First-principles data

At the DFT (r2SCAN) level, KNaLaNbO5 in P4/nmm shows a volume per atom of 15.4 Å³ per atom. Experiment gives KNaLaNbO5 (P4/nmm) a volume of 15.55 Å³/atom (diffraction).

According to DFT (r2SCAN), ScGa(BO3)2 in R-3 has a volume per atom of 9.3 Å³ per atom.